Simulation summary

Within DFT (PBEsol), Pt$_3$Al$_5$ (space group C2/m) is found to have an atomic volume of 15.0 Å³ per atom.
Mg$_2$CdZnTe$_4$ (space group Cm) (-1.5% [001] uniaxial strain) was studied in DFT (PBEsol), where its calculated lowest direct bandgap equals 1.371 eV.
Ba$_4$PbBr$_{10}$ (space group I4/m) was studied in PET-OMat-S (machine-learned potential), where its lowest Γ-point phonon frequency excluding acoustic modes (imaginary reported as negative) equals 29.42 cm^-1.
double perovskite BYNO (under biaxial strain of +0.8% in the (001) plane) was studied in r2SCAN meta-GGA (remark: doubtful), where its m$_e$* equals 0.72 m_e.
Within HSE06 hybrid DFT, Cs$_2$RbIrF$_6$ (space group I4/m) is found to have a calculated lowest direct bandgap of 4.747 eV.
CoPd$_5$ (space group Cmmm) was studied in MACE-MPA-0 (machine-learned potential), where its formation energy from the elements equals 0.01 eV atom⁻¹.
α-PbO2-type magnesium hydride was studied in HSE06 hybrid DFT, where its atomic volume equals 9.8 Å³ per atom. In the lab, MgH2 (P42/mnm) shows a volume of 10.27 Å³/atom (diffraction).
neptunium trifluoride (NpF$_3$) (space group P6$_3$/m) was studied in PET-OMat-S+D3(BJ) (machine-learned potential), where its stiffness matrix element C44 equals 29.35 GPa, its VRH Poisson's ratio equals 0.334, its aggregate compressional wave velocity V$_P$ equals 3.085 km/s, its transverse wave speed c$_T$ in a polycrystalline solid equals 1.539 km/s and its θ$_D$ from the mean sound velocity equals 204.8 K.
Within PET-OMAD-S (machine-learned potential), D0a NbPt$_3$ (under biaxial strain of +1% in the (001) plane) is found to have an atomic volume of 15.5 Å³ per atom. Experimentally, unstrained NbPt3 (P21/m) has a volume of 15.35 Å³/atom (diffraction).
Within WC, Hf$_3$SnO$_8$ (space group R$\bar{3}$m) (under an applied pressure of 15 GPa) is found to have a reciprocal of the direction-averaged inverse hole effective mass of 0.882 m_e.
Ba2AgAuIn (space group Imm2) (+2.4% uniaxial strain along [010]) was studied in vdW-DF2 (remark: doubtful: it relaxed to a cell whose proportions differ from the given one's by over 8%), where its atomic volume equals 36.0 Å³ per atom.
Within EAM (force field), FePd$_6$Cu (space group P4/mmm) (remark: without LO-TO splitting) is found to have a highest optical phonon frequency at Γ of 226 cm^-1.
Na$_2$ZnSnSe$_4$ (space group I$\bar{4}$2m) (33% unlike-species pairs, I$\bar{4}$2m ordering) was studied in MACE-MPA-0 (machine-learned potential), where its atomic volume equals 25.0 Å³ per atom.
Ba$_2$NiO$_3$F (space group P4/nmm) was studied in HSE06 hybrid DFT, where its calculated VBM–CBM gap equals 0.00 eV.
Within HSE06 hybrid DFT, FePtNi14 (space group Amm2) is found to have a total magnetic moment per atom of 0.94 μB per atom.
Ti$_4$CoPd (space group P4/mmm) was studied in r2SCAN meta-GGA, where its DOS within ~0.2 eV of E$_F$ equals 0.663 states/eV per atom, its spin polarization around the Fermi energy equals 6.55 %, its Hill-averaged shear modulus G$_H$ equals 65.50 GPa, its E$_{VRH}$ equals 171.0 GPa, its stiffness matrix element C11 equals 240.9 GPa and its stiffness matrix element C12 equals 77.90 GPa.
Within HSE06 hybrid DFT, AuGaTe2 (space group I-42d) is found to have a calculated lowest direct bandgap of 0.267 eV.
Within r2SCAN meta-GGA, Ga5P2AsSb2 (space group I-4m2) is found to have an energy at which optical absorption first reaches 10 per micrometre of 1.954 eV, a R(589 nm) of 38.23 %, an optical constant n at 589 nm of 4.137, an extinction coefficient κ (λ = 589 nm) of 0.633, an optical constant n at 193 nm of 1.208 and an extinction coefficient κ (λ = 193 nm) of 2.605.
YAg$_4$Ga (space group Cmmm) was studied in DFT (PBEsol), where its crystal density equals 8.618 g/cc, its average nearest-neighbor distance ⟨d$_{NN}$⟩ equals 2.738 angstrom, its cell length a equals 5.506 angstrom, its unit-cell edge length b equals 9.049 angstrom, its unit cell dimension c equals 4.564 angstrom and its average distance from the Ag site to its first coordination shell equals 2.749 angstrom.
Within DFT (PBEsol), CaAuO$_2$ (space group Cmmm) is found to have a DOS within ~0.2 eV of E$_F$ of 0.050 states/eV per atom, a Hill-averaged shear modulus G$_H$ of 43.07 GPa, an E$_{VRH}$ of 114.8 GPa, a VRH Poisson's ratio of 0.332, an aggregate compressional wave velocity V$_P$ of 4.573 km/s and a transverse wave speed c$_T$ in a polycrystalline solid of 2.292 km/s.
C3Cl3N3 (space group C2/c) was studied in r²SCAN+D3(BJ), where its m$_e$* equals 2.33 m_e.
Sc$_2$Pt$_6$B (space group Fm$\bar{3}$m) was studied in HSE06 hybrid DFT, where its DOS within ~0.2 eV of E$_F$ equals 0.523 states/eV per atom.
NbCoNiAl (space group F$\bar{4}$3m) was studied in DFT-LDA (remark: doubtful), where its Hill-averaged shear modulus G$_H$ equals 40.45 GPa, its E$_{VRH}$ equals 114.4 GPa, its stiffness matrix element C11 equals 256.0 GPa, its stiffness matrix element C12 equals 205.2 GPa, its stiffness matrix element C44 equals 55.31 GPa and its VRH Poisson's ratio equals 0.414.
CS$_{14}$ (space group R$\bar{3}$m) (under an applied pressure of 6 GPa) was studied in DFT-LDA, where its atomic volume equals 18.5 Å³ per atom. As measured, CS14 (R-3m) at ambient pressure has a volume of 25.30 Å³/atom (diffraction).